Calculated properties

At the DFT-PBEsol level, a (100) slab of WMoSi4 [No. 65] (6.7 Å thin film) shows a near-Fermi-level density of states (DOS, window half-width ≈ 0.2 eV) of 0.615 states/eV per atom.
According to r²SCAN+D3(BJ)-ATM, a (11-20) slab of KO3Br [No. 160] (8.9 Å thin film) has an electron affinity (EA) of 2.18 eV.
At the MACE-MPA-0 (machine-learned potential) level, HfZr2N3 [No. 12] shows a minimum optical phonon frequency ω_min at the Γ point (imaginary modes negative) of 95.65 cm^-1.
According to DFT-PBEsol, a neutral oxygen-site vacancy (VO) (next to 1 Nb) in NbPO5 [No. 129] (relative to the pure elements, supercell of 28 atoms) has a ΔEf of 5.87 eV.
At the DFT-PBEsol level, a (10-10) slab of PbCdTe2 [No. 166] (6.5 Å thin film) shows a theoretical min. direct gap of 0.540 eV.
According to HSEsol, a neutral boron-site vacancy (VB) (next to 5 B and 1 C) in rhombohedral B4C (60-atom host supercell) has a theoretical largest spacing between adjacent energy levels near the Fermi level of 0.811 eV, a theoretical electronic gap between occupied and empty levels of 0.811 eV, a cell spin magnetic moment of 1 Bohr magnetons and a largest single-site spin moment (m_max) of 0.151 Bohr magnetons. In experiments on undoped B4C (R-3m), the band gap is 2.09 eV (optical measurements).
According to DFT-PBE, magnesium replacing titanium (MgTi) (site 2 of 2) in WTi3C4 [No. 166] (1 in every 12 substituted) has a near-Fermi-level density of states (DOS, window half-width ≈ 0.4 eV) of 0.264 states/eV per atom.
At the DFT-PBE level, ScAlIn2O6 [No. 146] (remark: doubtful: it includes the strain energy of another functional's geometry) shows a formation energy per atom of -2.30 eV per atom.
At the r²SCAN+rVV10 level, GaB5N5P [No. 156] shows a near-Fermi-level density of states (DOS, window half-width ≈ 0.4 eV) of 0.021 states/eV per atom.
According to DFT-HSE06, a 2D sheet of MoSTe (+1% in-plane biaxial strain) (remark: doubtful) has an electron affinity (EA) of 3.45 eV.
According to DFT-PBEsol, boron replacing silicon (BSi) in SiO2 [No. 182] (1 in every 12 substituted) has a cell spin magnetic moment of 1 Bohr magnetons and a largest single-site spin moment (m_max) of 0.159 Bohr magnetons.
According to MEAM (force field), SiC3 [No. 42] (remark: doubtful: it relaxed to a cell whose proportions differ from the given one's by over 8%) has an average volume per atom of 7.7 A^3/atom.
At the DFT-r2SCAN level, hexagonal BaCoO3 shows a near-Fermi-level density of states (DOS, window half-width ≈ 0.4 eV) of 0.377 states/eV per atom, a spin polarisation in the vicinity of the Fermi level of -93.67 % and a largest single-site spin moment (m_max) of 0.797 Bohr magnetons. When BaCoO3 (P63/mmc) is measured, the ordered moment is 0.53 μB (hexagonal, chains of face-sharing CoO6 octahedra, for Co, neutron powder diffraction).
At the DFT (LDA) level, Cd substituting for In (site 3 of 3) in ScIn3O6 [R3] (1 in 12) shows a cell spin magnetic moment of 0.999 Bohr magnetons and a largest single-site spin moment (m_max) of 0.101 Bohr magnetons.
At the DFT-PBE level, a neutral germanium-site vacancy (VGe) (next to 2 Ge and 2 Si) in Ge5Si [No. 8] (30-atom host supercell) shows a mean outward displacement of first-shell atoms from the defect site of -0.270 angstrom and a displacement d_max of the most displaced host atom of 0.365 angstrom.
At the SCAN level, Ta substituting for Mo (next to 8 Mo) in Mo3Re [P4/mmm] (16.7% Ta) shows a near-Fermi-level density of states (DOS, window half-width ≈ 0.4 eV) of 0.628 states/eV per atom.
According to DFT-PBE, a (110) slab of CSi4 [No. 12] (9.5 Å thin film) has a work function of 4.36 eV.
According to PBE+D3(BJ), a 2D sheet of Hf2ZrSe6 [No. 12] (2 monolayers) has an electron affinity (EA) of 5.11 eV.
According to DFT-PBEsol, HfInC2 [No. 10] has an average volume per atom of 13.0 A^3/atom.
At the DFT (LDA) level, iron replacing gallium (FeGa) in GaAlNP [No. 156] (1 in every 9 substituted) (remark: doubtful: the moment doesn't fit the electron count, so bands are partly filled on this k-mesh) shows a cell spin magnetic moment of 4.284 Bohr magnetons and a largest single-site spin moment (m_max) of 3.208 Bohr magnetons.
At the DFT-PBE level, BaMn2P2 [No. 139] shows a near-Fermi-level density of states (DOS, window half-width ≈ 0.2 eV) of 0.625 states/eV per atom, a spin polarisation in the vicinity of the Fermi level of -37.82 % and a largest single-site spin moment (m_max) of 1.574 Bohr magnetons. Experimentally, BaMn2P2 (I4/mmm) has an ordered moment of 4.2 μB (ThCr2Si2-type tetragonal, powder, for Mn, neutron diffraction).
At the HSE06@PBE level, a sheet of SnSSe [P-3m1] (1 layer) shows a theoretical band gap of 1.59 eV. Experimentally, SnSSe (alloy, P-3m1) has a band gap of 1.59 eV (nanostructure, diffuse reflectance).
According to SevenNet-0 (machine-learned potential), a neutral nitrogen-site vacancy (VN) (next to 3 Ge) in Ge3Si3N8 [No. 146] (relative to the pure elements, supercell of 28 atoms) has a ΔEf of 1.48 eV.
According to DFT (LDA), a 2D sheet of CdPSe3 [No. 148] (1-layer) has a me* of 0.16 m_e.
At the vdW-DF-C09 level, CoTe2 [No. 164] shows an average volume per atom of 22.4 A^3/atom. Measurements on CoTe2 (Pnnm) find a volume of 21.60 Å³/atom (diffraction).
According to DFT (LDA), WSiGe [No. 59] has a near-Fermi-level density of states (DOS, window half-width ≈ 0.4 eV) of 0.204 states/eV per atom.
At the RPBE level, a neutral Si vacancy (site 2 of 2) in GeSi5N8 [I-4] (28-atom cell, from the pure elements) (remark: doubtful: it includes the strain energy of another functional's geometry) shows a ΔEf of 9.11 eV.
According to MACE-MPA-0 (machine-learned potential), the (100) surface of RuCoSi2 [P21] (4.6 Å film) has a surface energy σ of 2.26 J m-2.
According to DFT-PBE, the (11-20) surface of BAlAsSb [R3m] (7.8 Å film) has a surface energy σ of 0.71 J m-2.
According to DFT-PBE, indium replacing silicon (InSi) in SiGe11 [No. 156] (1 in every 4 substituted) has an a-axis length of 4.061 angstrom, a unit-cell edge length c of 20.11 angstrom, an average distance from the dopant site to its 4 nearest neighbors of 2.598 angstrom and a relative change in volume per atom of 1.088 %.
At the DFT-PBE level, neutral antisite aluminum on the copper sublattice (AlCu) (next to 7 Al and 4 Cu) in AgCu4Al5 [No. 8] (relative to the pure elements, supercell of 30 atoms) (remark: doubtful: it includes the strain energy of another functional's geometry) shows a ΔEf of 1.23 eV.
At the PBE+D3(BJ) level, neutral antisite selenium on the tungsten sublattice (SeW) (site 1 of 2) in W3MoSe8 [No. 187] (36-atom host supercell) shows a mean outward displacement of first-shell atoms from the defect site of 0.127 angstrom and a displacement d_max of the most displaced host atom of 0.179 angstrom.